First-principles data

Formula  Space group  Functional  Calculated VBM–CBM gap [eV]  measured
Ru₂PdBa₃O₉  P6₃/mmc  DFT (r2SCAN)  1.04  -
orthorhombic lithium magnesium nitride  -  hybrid DFT (HSE06)  3.48  LiMgN (alloy, Fm-3m): band gap 3.3 eV